Q: What does B3LYP give for A15 Nb3Pb [Pm-3n]?
A: The ΔHf is 0.07 eV per atom.
Measurements on it find a formation enthalpy of -41.6 kJ/mol (high-temperature direct synthesis calorimetry).

Task: estimate the BEEF-vdW result for TiP-type molybdenum monocarbide.
Answer: ΔHf 0.11 eV per atom
When MoC (phase not stated) is measured, the formation enthalpy is -28.5 kJ/mol (298.15 K).

Q: What does AM05 give for CrSi [P213]?
A: The ΔHf is -0.41 eV per atom.
In the lab, it shows a formation enthalpy of -53.6 kJ/mol.

Q: What does optB88-vdW give for Tl6SI4 [P4/mnc]?
A: The ΔHf is -0.61 eV per atom.
When it is measured, the formation enthalpy is -595.1 kJ/mol (298 K, EMF).

Q: What does RPBE give for brucite Mg(OH)2 [P-3m1] (remark: it relaxed far from the starting structure)?
A: The ΔHf is -1.60 eV per atom.
In experiments on Mg(OH)2 (P-3m1), the formation enthalpy is -925 kJ/mol (trigonal).

Task: estimate the DFT (LDA) result for RbTi2P3O12 [R-3c].
Answer: ΔHf -2.91 eV per atom

Task: estimate the BEEF-vdW result for cubic yttrium oxide.
Answer: ΔHf -3.63 eV per atom
Measurements on it find a formation enthalpy of -1905.3 kJ/mol (298 K).

Q: What does DFT-r2SCAN give for Pb3Sc5 [P63/mcm]?
A: The ΔHf is -0.60 eV per atom.
Experimentally, Pb3Sc5 (P63/mcm) has a formation enthalpy of -490.4 kJ/mol (high-temperature direct synthesis calorimetry).

Q: What does MS2 give for stannite Cu2CdSnSe4 [I-42m]?
A: The ΔHf is -0.31 eV per atom.

Task: estimate the optB88-vdW result for Ag5CsTe3 [P42/mnm].
Answer: ΔHf -0.29 eV per atom

Task: estimate the HSE06+D3 result for A15 AuZr3.
Answer: ΔHf -0.38 eV per atom

Q: What does vdW-DF2 give for tetragonal BaC2 [I4/mmm]?
A: The ΔHf is -0.29 eV per atom.
When it is measured, the formation enthalpy is -74.057 kJ/mol, or -0.25585 eV/atom (298 K).